Computed values

[DFT-PBE] hafnium disulfide, 2D form: lattice constant a = 3.643 Å, mean distance to the nearest neighbour = 2.552 Å, height between the outermost atoms = 2.890 Å
[DFT-PBE] rhombohedral aluminum telluride (R3), applied [11̄00]–[0001] shear of +3%: mean distance to the nearest neighbour = 2.601 Å, shortest distance from Te to its first shell of neighbours = 2.537 Å, longest distance from Te to its first shell of neighbours = 3.018 Å
[DFT-PBE] tetragonal MnCu₃N (P4/mmm) (remark: not the ground state): magnetic moment = 0.6 μB/atom
[rev-vdW-DF2] rhombohedral BaCdF₄ (R3̄m): electron effective mass = 0.53 m_e
[Stillinger-Weber (force field)] trigonal ordered ZnS₀.₅Se₀.₅ (P3m1), (112̄0) in-plane biaxial strain of +3%, no out-of-plane cell relaxation: energy relative to the unstrained cell = 21.01 meV/atom, mean in-plane stress, positive in tension = 4.980 GPa
[TPSS] orthorhombic InGa₂Al₂P₅ (Imm2) (remark: doubtful: it includes the strain energy of another functional's geometry): formation energy = -0.5 eV/atom
[PET-OMat-S (machine-learned potential)] antiperovskite Y₃InC, (110) in-plane biaxial strain of +1.2% (remark: without LO-TO splitting): highest zone-center phonon = 317 cm-1
[PET-OMat-S (machine-learned potential)] Pb2TeS (R-3m), +3% biaxial strain in the (0001) plane (remark: without LO-TO splitting): highest zone-center phonon = 149 cm-1
[DFT-PBEsol] cubic molybdenum trioxide: shear modulus (Hill average) = 116.4 GPa, Young's modulus (Hill average) = 297.6 GPa, elastic constant C11 = 574.1 GPa, elastic constant C12 = 48.93 GPa, elastic constant C44 = 62.68 GPa, Poisson's ratio (Hill average) = 0.279
[DFT-PBE] Al2TeSe, sheet (remark: doubtful): ionization potential = 5.3 eV
[PBE+U] NiZrO3 (R-3): largest spin moment on one atom = 1.790 μB
[DFT-PBEsol] hexagonal TaWN₂ (P6̄): volume = 11 Å³/atom
[DFT-PBE] monoclinic GaSc₄InN₆ (C2/m): electron effective mass = 0.42 m_e
[rev-vdW-DF2] monoclinic NbW₃S₈ (Cm), -3% [010] uniaxial strain: calculated band gap = 0.0 eV
[DFT-PBEsol] monoclinic ordered Ta₀.₅Nb₀.₅Sb (Pc): density = 10.39 g/cm³, mean distance to the nearest neighbour = 2.770 Å, lattice constant a = 5.240 Å, lattice constant b = 5.240 Å, lattice constant c = 6.567 Å, β of the conventional cell = 113.5 °
[DFT-PBE] Ti2Ga (P63/mmc), +2% uniaxial strain along [11-20]: mean transverse strain = -0.546 %
[GFN1-xTB (tight binding)] anatase titanium dioxide (I4₁/amd): transverse speed of sound in a polycrystal = 3.091 km/s, elastic Debye temperature = 477.6 K [measured: TiO2 (rutile, P42/mnm): transverse speed of sound = 5400 m/s (average value), Debye temperature = 758 K (single crystal, calorimetric, low-temperature limit, helium range)]
[GLLB-SC] YInTe₂Cl₂, 2D form, biaxially strained in plane by +2.4%: electron effective mass = 0.85 m_e
[GFN1-xTB (tight binding)] trigonal ordered Ge₀.₅Si₀.₅C (P3m1), 12% unlike-species pairs, P3m1 ordering: volume = 12 Å³/atom
[DFT-r2SCAN] orthorhombic ordered TiSi₀.₇₅Ge₀.₂₅ (Fmmm), +2.4% [001] uniaxial strain: volume = 15 Å³/atom
[PBE0@PBE] tetragonal ZnSnO₂ (P4mm): calculated band gap = 2.9 eV
[DFT-PBEsol] tetragonal Ca₂AuAgSb₄ (P4̄m2): density = 7.516 g/cm³, mean distance to the nearest neighbour = 2.998 Å, lattice constant a = 4.428 Å, lattice constant c = 9.825 Å, mean distance from the Ca site to its 12 nearest neighbours = 3.272 Å
[DFT-PBEsol] monoclinic copper diphosphide (P2₁/c) (remark: without LO-TO splitting): highest zone-center phonon = 488 cm-1 [measured: CuP2 (monoclinic, P21/c): highest zone-centre phonon = 496 cm⁻¹ (film, 300 K, Raman)]
[DFT-PBE] SiGeO4 (P21/c), +2.25% biaxial strain in the (001) plane: volume = 9 Å³/atom